Simulation summary

hybrid DFT (HSE06) predicts that monoclinic FeAsO<sub>4</sub> (P2<sub>1</sub>/c) has a calculated smallest direct gap of 4.14 eV and a bandgap calculated with spin–orbit coupling (SOC) of 4.13 eV.

DFT-PBEsol predicts that BaLaAlTiO6 (P4bm) has a calculated smallest direct gap of 1.81 eV.

hybrid DFT (HSE06) gives Ta<sub>2</sub>ZnO<sub>6</sub> (Pbcn) a calculated smallest direct gap of 4.78 eV, a mass per unit volume of 8.50 g/cm^3 and an energy relative to the most stable decomposition products of -5 meV/atom. Experimentally, it has a band gap of 4.36 eV.

hybrid DFT (HSE06) predicts that TiHf<sub>17</sub>O<sub>19</sub>N<sub>11</sub> (Cm) has a calculated smallest direct gap of 3.11 eV and a bandgap calculated with spin–orbit coupling (SOC) of 3.07 eV.

hybrid DFT (HSE06) predicts that Nb<sub>12</sub>TaNaO<sub>33</sub> (Amm2) has a calculated smallest direct gap of 3.30 eV.

hybrid DFT (HSE06) predicts that Ni<sub>4</sub>CuPbCa<sub>9</sub>LiSi<sub>8</sub>O<sub>32</sub> (P1) has a calculated smallest direct gap of 1.25 eV.

hybrid DFT (HSE06) predicts that SrTi3O7 (P21/m) has a calculated smallest direct gap of 4.42 eV and a bandgap calculated with spin–orbit coupling (SOC) of 4.07 eV.

hybrid DFT (HSE06) gives RbSbO<sub>3</sub> (P6<sub>3</sub>22) a calculated smallest direct gap of 4.73 eV and a bandgap calculated with spin–orbit coupling (SOC) of 4.58 eV.

r2SCAN+U predicts that FeO (I-4m2) has a calculated smallest direct gap of 0.96 eV.

hybrid DFT (HSE06) predicts that Sc<sub>2</sub>Lu<sub>2</sub>C<sub>3</sub> (I2<sub>1</sub>3) has a calculated smallest direct gap of 1.09 eV and a bandgap calculated with spin–orbit coupling (SOC) of 1.07 eV.

r2SCANh predicts that Bi3AlO6 (P1, triclinic) has a calculated smallest direct gap of 4.17 eV and a mass per unit volume of 7.86 g/cm^3.

hybrid DFT (HSE06) predicts that Mg4CdS5 (C2/m) has a calculated smallest direct gap of 3.21 eV and a bandgap calculated with spin–orbit coupling (SOC) of 3.02 eV.

hybrid DFT (HSE06) gives ZnNa<sub>4</sub>TeO<sub>6</sub> (C2/m) a calculated smallest direct gap of 3.82 eV, a mass per unit volume of 4.42 g/cm^3 and an energy relative to the most stable decomposition products of 29 meV/atom.

r2SCAN+rVV10 gives Zn2Be8Se7S3 (P2) a calculated smallest direct gap of 3.17 eV.

hybrid DFT (HSE06) predicts that SnRb<sub>2</sub>Te<sub>3</sub> (C2/m) has a calculated smallest direct gap of 1.41 eV.

hybrid DFT (HSE06) gives LiH<sub>2</sub>AsO<sub>4</sub> (C2/c) a calculated smallest direct gap of 5.74 eV.

hybrid DFT (HSE06) predicts that Cd<sub>2</sub>Sr<sub>3</sub>As<sub>2</sub>Se<sub>2</sub> (R-3m) has a calculated smallest direct gap of 1.61 eV and a bandgap calculated with spin–orbit coupling (SOC) of 1.47 eV.

hybrid DFT (HSE06) gives In<sub>2</sub>MgGeSb<sub>4</sub> (I-42m) a calculated smallest direct gap of 0.70 eV.

hybrid DFT (HSE06) predicts that NbBi<sub>3</sub>O<sub>7</sub> (C222<sub>1</sub>) has a calculated smallest direct gap of 3.16 eV and a bandgap calculated with spin–orbit coupling (SOC) of 2.84 eV.

hybrid DFT (HSE06) gives Pa<sub>2</sub>CdO<sub>6</sub> (P-31m) a calculated smallest direct gap of 4.85 eV, a bandgap calculated with spin–orbit coupling (SOC) of 4.33 eV, a mass per unit volume of 8.07 g/cm^3 and an energy relative to the most stable decomposition products of 163 meV/atom.

hybrid DFT (HSE06) gives ordered Ga<sub>0.5</sub>Al<sub>0.5</sub>As (P4<sub>1</sub>2<sub>1</sub>2) a calculated smallest direct gap of 1.98 eV and a bandgap calculated with spin–orbit coupling (SOC) of 1.56 eV.

hybrid DFT (HSE06) predicts that AlBiB<sub>2</sub>O<sub>6</sub> (C2/c) has a calculated smallest direct gap of 4.99 eV.

hybrid DFT (HSE06) predicts that NiAs-type MgSe (P63/mmc) has a calculated smallest direct gap of 3.40 eV, a bandgap calculated with spin–orbit coupling (SOC) of 3.21 eV, a mass per unit volume of 4.18 g/cm^3 and an energy relative to the most stable decomposition products of 25 meV/atom. In the lab, MgSe (cubic) shows a density of 4.2 g/cm³. In the lab, MgSe (zinc blende, F-43m) shows a band gap of 4.05 eV (300 K). In the lab, MgSe (zincblende, F-43m) shows a band gap of 4.0 eV.

hybrid DFT (HSE06) predicts that Li<sub>24</sub>V<sub>8</sub>O<sub>33</sub> (Cm) has a calculated smallest direct gap of 4.60 eV.

hybrid DFT (HSE06) gives NaIrS2 (R-3m) a calculated smallest direct gap of 2.29 eV and a bandgap calculated with spin–orbit coupling (SOC) of 2.21 eV.

hybrid DFT (HSE06) gives Nb<sub>4</sub>Na<sub>2</sub>O<sub>11</sub> (R-3c) a calculated smallest direct gap of 4.35 eV. As measured, Nb4Na2O11 (C2/c) has a band gap of 3.6 eV (powder).

hybrid DFT (HSE06) predicts that TaSr<sub>3</sub>F<sub>11</sub> (P2<sub>1</sub>/c) has a calculated smallest direct gap of 7.07 eV.

hybrid DFT (HSE06) gives Sn<sub>4</sub>Al<sub>7</sub>Mg<sub>4</sub>Na<sub>15</sub>O<sub>30</sub> (P1) a calculated smallest direct gap of 1.42 eV and a bandgap calculated with spin–orbit coupling (SOC) of 1.33 eV.

hybrid DFT (HSE06) gives In8W7Se15S7 (P3) a calculated smallest direct gap of 0.88 eV and a bandgap calculated with spin–orbit coupling (SOC) of 0.70 eV.

hybrid DFT (HSE06) predicts that ordered Ba<sub>0.25</sub>Sr<sub>0.75</sub>O<sub>2</sub> (Cmmm) has a calculated smallest direct gap of 4.33 eV.

hybrid DFT (HSE06) predicts that V2SiO4 (Imma) has a calculated smallest direct gap of 2.90 eV.

hybrid DFT (HSE06) predicts that Sc<sub>3</sub>Li<sub>2</sub>RbO<sub>6</sub> (R3m) has a calculated smallest direct gap of 5.93 eV.